DFT results

## InGa2P2As [I-4m2]
GFN1-xTB (tight binding) results
volume per atom: 23.7 A^3/atom

## hexagonal V₄MgC₂Sb [No. 187]
HSE06 results
density of states within about 0.2 eV of the Fermi energy: 0.494 states/eV per atom

## Sn2GeSi9 [P3m1]
r²SCAN-L results
density of states within about 0.4 eV of the Fermi energy: 0.109 states/eV per atom

## orthorhombic ScGe₂ [No. 63], +1% biaxial strain parallel to (001)
PBEsol results
remark: without LO-TO splitting
top zone-centre optical mode: 273 cm-1

## rutile SnO₂ [No. 136], +1% biaxial strain parallel to (100)
r2SCAN results
min. optical phonon freq. at Γ (imag. as negative): 125.8 cm-1

## HfSiO4 [F-43m]
PBEsol results
remark: without LO-TO splitting
top zone-centre optical mode: 1067 cm-1
measured: HfSiO4 (I41/amd): highest zone-centre phonon = 1018 cm⁻¹ (Raman spectroscopy)

## tetragonal TiSiC₂ [No. 115]
PET-OMAD-S (machine-learned potential) results
Hill shear modulus: 57.99 GPa
E_VRH: 157.5 GPa
elastic constant C11: 348.2 GPa
elastic constant C12: 65.90 GPa
elastic constant C13: 136.4 GPa
elastic constant C33: 286.3 GPa

## cubic ordered Mg₀.₂₅Zn₀.₇₅O [No. 215], -1.5% [001] uniaxial strain
PBEsol on HSE06 bands with spin–orbit coupling results
spherically averaged electron mobility μn (300 K): 237.6 cm2/V·s
electron mobility parallel to the applied stress at 300 K: 236.1 cm2/V·s
mean electron mobility transverse to the applied stress at 300 K: 238.4 cm2/V·s